First-principles data

crystal; symmetry; case; theory; atomic volume [Å3/atom]; observed
tetragonal PTO; P4mm; -; PBEsol; 13; volume 12.67 Å³/atom (158 K, diffraction)
Al2SeS; P-3m1; -; LDA; 22; -
BiAg2Au; P-6m2; -; MACE-MPA-0 (machine-learned potential); 22; -
FeMoP2; P-3m1; -; PBE; 13; -
NaAgHI; P4mm; -; SevenNet-l3i5+D3(BJ) (machine-learned potential); 23; -
GaTaP; P-62m; ε_[0001] = +1.5%, uniaxial; PBE; 16; -
NiMnAl2; P4/mmm; (100)-plane biaxial strain: -4.5%; PBE; 12; -
zinc-blende GeC; F-43m; -; GFN1-xTB (tight binding); 12; -
ordered Cd0.25Zn0.75Te; Cm; (001)-plane biaxial strain: -0.75%; Stillinger-Weber (force field); 29; -
hcp gold; P6_3/mmc; -; LDA; 17; volume 17.77 Å³/atom (diffraction)
ordered Cd0.5Hg0.5Se; P3m1; (0001)-plane biaxial strain: +0.5%; r2SCAN; 29; -
B2 GaIr; -; -; rSCAN; 14; volume 13.55 Å³/atom (diffraction)
ordered In0.5Ga0.5Te; P-6m2; -; PBE+D3(BJ); 33; -
rock-salt VN; Fm-3m; -; revPBE; 9; volume 8.82 Å³/atom (293 K, diffraction)
InGa2As3; P3m1; -; r2SCAN; 25; -
ordered Sr0.5Ca0.5VO3; P4/mmm; -; PBE; 11; -